First-principles data

## LuPtGe [P-6m2]
DFT (r2SCAN) results
theoretical Eg: 0.00 eV

## PbHgRa [P63mc]
DFT (r2SCAN) results
E_form: -0.57 eV per atom

## PbTl2GeSe4 [I-42m]
r2SCANh results
theoretical Eg: 1.59 eV

## FeH2F5 [C2/c]
DFT (r2SCAN) results
magnetic moment: 0.00 Bohr magnetons per atom

## Ni2Ag3F7 [C2/m]
r2SCAN+U results
density: 6.08 g/cc
E_hull (compound itself excluded from the hull): 58 meV atom⁻¹

## U3O6F [P21/m]
DFT (r2SCAN) results
magnetic moment: 0.50 Bohr magnetons per atom

## U3P3S [C2]
DFT (r2SCAN) results
density: 9.58 g/cc
E_hull (compound itself excluded from the hull): 3 meV atom⁻¹
cohesion energy: 5.61 eV per atom
Fermi-level density of states: 0.51 per eV per atom

## Mn2CsAsS [I4mm]
r2SCAN+rVV10 results
E_form: -0.97 eV per atom

## Be2B2O5 [Ima2]
DFT (r2SCAN) results
atomic volume: 8.4 Å3/atom

## PbBrCl [Pnma]
DD-RSH-CAM with spin-orbit coupling results
theoretical DD-RSH-CAM minimum direct gap minus fundamental gap: 0.23 eV

## Cu3ZnO6H6Cl2 [R-3m]
DFT (r2SCAN) results
theoretical minimum direct band gap: 1.26 eV

## HfTaSi [Pnma]
DFT-PBE results
magnetic moment: 0.00 Bohr magnetons per atom

## hexagonal TiB2
DFT-PBE results
elastic shear modulus: 255.6 GPa
E: 574 GPa
observed: shear modulus = 263 GPa, Young's modulus = 584.7 GPa

## InBF4 [Pnma]
DFT (r2SCAN) results
atomic volume: 15.4 Å3/atom
observed: volume = 16.09 Å³/atom (diffraction)

## Pd2ScLi [Fm-3m]
DFT-PBE results
density: 6.83 g/cc
E_hull (compound itself excluded from the hull): -25 meV atom⁻¹
cohesion energy: 4.01 eV per atom
Fermi-level density of states: 0.48 per eV per atom

## BiTlPo2 [P63/mmc], start: r²SCAN
GW (G₀W₀@r2SCAN) results
theoretical Eg: 0.49 eV